Compound, Symmetry, Functional, Compression modulus [GPa], experimental value
Ba2Sr2GeTe2, I-4, r2SCAN+rVV10, 31, -
ZnMnN2, P3m1, r2SCAN meta-GGA, 214, -
ZrNb4Si2Sb, I4/mcm, r2SCAN meta-GGA, 175, -
TiCd2, P-3m1, DFT (PBEsol), 85, -
Rb2HfO2F2, I4/mmm, r2SCAN meta-GGA, 65, -
In2HfO3, Pnma, r2SCAN+rVV10, 34, -
strontium pyroantimonate, Fd-3m, r2SCAN+rVV10, 152, -
Ti6AgAu, Pm-3, r2SCAN meta-GGA, 134, -
BeS, R3m, r2SCAN meta-GGA, 97, BeS (F-43m): bulk modulus 105 GPa
gamma-molybdenum monocarbide, P-6m2, r2SCAN meta-GGA, 364, -
Li2HfAl, F-43m, r2SCAN meta-GGA, 56, -
BaLaYSnOS, Cmcm, r2SCAN+rVV10, 66, -
CaIrO3, R-3, r2SCAN meta-GGA, 152, "CaIrO3 (Cmcm): bulk modulus 181 GPa (single crystal, single-crystal compression to 8 GPa)"
BaYCuSe3, Cmcm, r2SCAN meta-GGA, 50, -
Li4MgO3, R-3m, r2SCAN meta-GGA, 106, -
YSc7C6, R3, r2SCAN+rVV10, 114, -
kesterite-type copper cadmium tin sulfide, -, r2SCAN+rVV10, 75, -
Lu2Hf3, P21/m, r2SCAN meta-GGA, 79, -
Tl4TiO4, I41/a, r2SCAN+rVV10, 12, -
LuNi4In, F-43m, r2SCAN meta-GGA, 157, -
In4Ga3O9(AsO4), R3, r2SCAN+rVV10, 131, -
Cs3PbLa4Ta5O21, P1, r2SCAN meta-GGA, 39, -
Zn3SeS2, Imm2, r2SCAN meta-GGA, 74, -
Ni2B, Cmce, r2SCAN meta-GGA, 251, "Ni2B (I4/mcm): bulk modulus 236.8 GPa (powder, high-pressure X-ray diffraction)"